VCdZnN3 (Cm) by SevenNet-0+D3(BJ) (machine-learned potential) → cell volume per atom 12.7 Å^3/atom
PtRh2Mg6 (P-3m1) by r²SCAN → cell volume per atom 16.6 Å^3/atom
α-CF4 (C2/c) by r2SCAN+D3(BJ) → cell volume per atom 12.6 Å^3/atom; vs expt.: volume 13.28 Å³/atom (diffraction)
C6H8N10O10 (P-1), -0.8% biaxial strain in the (010) plane by r2SCAN+D3(BJ) → cell volume per atom 9.8 Å^3/atom; vs expt.: unstrained C6H8N10O10 (P-1): volume 10.11 Å³/atom (173 K, diffraction)
Ta6PdPt (Pm-3) by GGA-PBEsol → cell volume per atom 16.9 Å^3/atom
Zr2TaS5Te (Cm) by r2SCAN+D3(BJ) → cell volume per atom 23.2 Å^3/atom
SnIn2ZnAs4 (I-42m) by r²SCAN → cell volume per atom 26.7 Å^3/atom
Ru2ScZr2Mg (P4/mmm) by GGA-PBEsol → cell volume per atom 18.2 Å^3/atom
Y4S3O4 (Amm2), at 1.5 GPa by SevenNet-l3i5 (machine-learned potential) → cell volume per atom 17.0 Å^3/atom
PtSnO4 (Cmmm), -0.75% biaxial strain in the (100) plane by SevenNet-l3i5 (machine-learned potential) → cell volume per atom 11.9 Å^3/atom
AgIn6Sn (P4/mmm) by r2SCAN+SOC → cell volume per atom 24.9 Å^3/atom
Au6LaSi2 (P4/mmm) by N12 → cell volume per atom 18.2 Å^3/atom
C6H8Br4Hg2N2 (P-1) by r2SCAN+D4 → cell volume per atom 15.4 Å^3/atom; vs expt.: volume 15.39 Å³/atom (100 K, diffraction)
CoHf6Se2 (P-62m), +0.8% uniaxial strain along [1-100] by HSE → cell volume per atom 18.7 Å^3/atom
ZnNi3La2Sb4 (P-4m2), +1% uniaxial strain along [110] by PET-OMat-S (machine-learned potential) → cell volume per atom 21.3 Å^3/atom
Al4N2AsSb (Pmm2), +2% biaxial strain in the (100) plane by GGA-PBEsol (remark: doubtful: the k-mesh, or the interpolation on it, may be too coarse) → cell volume per atom 16.5 Å^3/atom